O4TiZr (space group P2/c)
functional: DFT-PBE
formation energy: -3.2 eV/atom
experiment: O4TiZr (Pbcn): formation enthalpy -2024.1 kJ/mol (298 K)

Br3CsHg (space group Pm-3m)
functional: DFT (r2SCAN)
volume: 35 Å³/atom
experiment: volume 38.42 Å³/atom (diffraction)

InN3Sc2 (space group P-3m1), neutral point defect V_{N} (next to 6 Sc), under +3% of biaxial strain in the (0001) plane ({111} on the underlying cubic axes), 24-atom cell, from the pure elements
functional: DFT-PBE
remark: doubtful: it includes the strain energy of another functional's geometry
formation energy: 4.0 eV

A-type Lu2O3, (0001) surface, 5.8 Å film
functional: DFT-PBE
ionization energy: 6.6 eV

CeIr2P2 (space group P4/nmm)
functional: DFT-PBEsol
computed band gap: 0.0 eV

CMgN2 (space group C2/m)
functional: hybrid DFT (HSE06)
computed band gap: 5.0 eV

AlIn2P3 (space group Imm2)
functional: DFT-PBE
computed band gap: 1.2 eV

FeB-type TiSi (space group Pnma)
functional: DFT-PBE
volume: 15 Å³/atom